K1 La1 O6 Zr2 [I-42m, no. 121] by DFT-PBEsol -> E_f -3.29 eV per atom
S3 Se1 Sn2 [Pm, no. 6] by PET-OMAD-S+D3(BJ) (machine-learned potential) -> E_f -0.53 eV per atom
spinel MgRh₂O₄ [Fd-3m, no. 227] by DFT-r2SCAN (remark: doubtful: it includes the strain energy of another functional's geometry) -> E_f -1.49 eV per atom
FeGa3 [P42/mnm] by PET-OMat-S+D3(BJ) (machine-learned potential) -> E_f -0.25 eV per atom [lab value: formation enthalpy = -99.2 kJ/mol (powder, 298 K, direct synthesis calorimetry)]
Br1 Ge1 P1 Pb1 [Pmn2₁, no. 31], sheet, 1-layer-thick film by rev-vdW-DF2 -> E_f -0.39 eV per atom
Cd1 Na2 S2 [Ibam, no. 72] by PBEsol+D3(BJ) (remark: doubtful: it includes the strain energy of another functional's geometry) -> E_f -0.97 eV per atom
Pd4 Se3 Te5 [R3, no. 146] by PET-OMAD-S (machine-learned potential) -> E_f -0.29 eV per atom
As1 Se3 Tl3 [R3m, no. 160] by DFT-PBEsol -> E_f -0.26 eV per atom
Al3 Au2 Co2 In3 [Pm, no. 6] by revPBE -> E_f -0.13 eV per atom
CaZn2Cu3 [Cmmm] by vdW-DF-cx -> E_f -0.20 eV per atom
Ba1 O6 Sr1 Ti2 [I4mm, no. 107] by SevenNet-0+D3(BJ) (machine-learned potential) -> E_f -3.24 eV per atom
Mn1 Te2 [Fd-3m, no. 227] by PET-OMat-S (machine-learned potential) -> E_f -0.24 eV per atom [lab value: Mn1 Te2 (cubic, Pa-3): formation enthalpy = -123.4 kJ/mol, or -0.4263 eV/atom (298 K)]